First-principles data

Calculations on AgIn3SbAsSe2 (space group Pmm2) (1:1 superlattice) with HSE06 yield a calculated band gap of 0.25 eV.
With SevenNet-l3i5 (machine-learned potential), we obtain for Pd4Ag2AlGa (space group Pmmm) (2 + 2 superlattice) a formation energy of -0.57 eV per atom.
With RPA@r²SCAN, we obtain for O1-NiO2 (space group P-3m1) a formation energy of -0.72 eV per atom.
With PBEsol, we obtain for NbNiPd (space group Pmmm) (1:1 superlattice) a formation energy of -0.33 eV per atom.
Calculations on LaPtCuZn2 (space group P4/nmm) with PET-OMAD-S (machine-learned potential) (remark: doubtful: it relaxed to a cell whose proportions differ from the given one's by over 8%) yield an elastic constant C44 of 14.00 GPa, a highest zone-centre vibration of the computed cell of 203.6 cm⁻¹, a Poisson's ratio (Hill average) of 0.437, a longitudinal speed of sound in a polycrystal of 3.332 km/s, a transverse speed of sound in a polycrystal of 1.117 km/s and an elastic Debye temperature of 143.5 K.
Calculations on Zr2Ti2Mn3Rh (space group P4mm) (2 + 2 superlattice) with LAK (remark: doubtful) yield a magnetic moment of 0.65 μB per atom.
With r²SCAN, we obtain for a sheet of VSe2H (two layers, parallel, Se over V) an electron affinity of 4.40 eV.
Calculations on BaSrCd2Bi2H2 (space group P4mm) (1:1 superlattice) with mTASK yield an onset of strong absorption (10 per μm) of 2.473 eV, a reflectance at 589 nm of 32.52 %, a refractive index at 589 nm of 3.651, a refractive index at 193 nm of 0.748 and an extinction coefficient at 193 nm of 1.816.
With r²SCAN, we obtain for ZrCd6 (space group Fm-3m) a volume of 23.9 Å³ per atom.
With WC, we obtain for TaTi (space group P4/nmm) (2:2 superlattice) a density of states within about 0.4 eV of the Fermi level of 1.730 states/eV per atom.
With PET-MAD-S 1.6 (machine-learned potential), we obtain for Ba2La2Cu2Se3S3 (space group P-1) (2 + 2 superlattice) a formation energy of -1.93 eV per atom.
Calculations on NiAs-type titanium monosulfide with PET-OMat-S (machine-learned potential) yield a volume of 14.8 Å³ per atom. Experimentally, it has a volume of 15.18 Å³/atom (diffraction).
Calculations on NbSeS (space group R-3m) (2:2 superlattice) with r²SCAN+D3(BJ) yield a density of 5.388 g/cm³, a mean distance to the nearest neighbour of 2.535 Å, a lattice constant a of 3.416 Å, a lattice constant c of 37.31 Å, a mean distance from S to its 3 nearest neighbours of 2.482 Å and a mean distance from Se to its 3 nearest neighbours of 2.587 Å.
With MS0, we obtain for InAlSb2 (space group P63mc) (remark: doubtful: it includes the strain energy of another functional's geometry) a formation energy of 0.03 eV per atom.
With r²SCAN+D3(BJ), we obtain for a two-dimensional (2D) nanosheet of Te2As2S an ionization energy of 5.01 eV.
With WC, we obtain for Ta6RhSb (space group Pm-3) (1:1 superlattice) (remark: doubtful: it includes the strain energy of another functional's geometry) a formation energy of -0.12 eV per atom.
With r²SCAN, we obtain for PdRu (space group P-3m1) (4 + 4 superlattice) a density of 12.13 g/cm³, a mean distance to the nearest neighbour of 2.661 Å, a lattice constant a of 2.724 Å, a lattice constant c of 17.68 Å, a mean distance from Ru to its 12 nearest neighbours of 2.683 Å and a mean distance from Pd to its 12 nearest neighbours of 2.755 Å.
Calculations on tin monoxide (space group Pmn21) with DD-r²SCANH yield a calculated band gap of 2.40 eV. When SnO (P4/nmm) is measured, the band gap is 0.7 eV.
Calculations on Eu2Ir3Pt (space group R-3m) with r²SCAN yield a magnetic moment of 2.13 μB per atom.
Calculations on TaMoC2 (space group P-6m2) (1:1 superlattice) with LDA yield a density of states within about 0.4 eV of the Fermi level of 0.518 states/eV per atom.
Calculations on AgAlCl3I (space group P1) with r²SCAN yield a density of 3.195 g/cm³, a mean distance to the nearest neighbour of 2.292 Å, a lattice constant a of 5.837 Å, a lattice constant b of 6.113 Å, a lattice constant c of 6.481 Å and a mean distance from Al to its 3 nearest neighbours of 2.148 Å.
With PET-OMat-S (machine-learned potential), we obtain for V2FeRu (space group Pmma) (2:2 superlattice) a volume of 12.8 Å³ per atom.
Calculations on CuO (space group P42/mmc) with PBEsol+DMFT yield a calculated band gap of 2.44 eV.
With PBEsol, we obtain for Rb2K2AgAuP2 (space group C2) (1:1 superlattice) a volume of 28.8 Å³ per atom.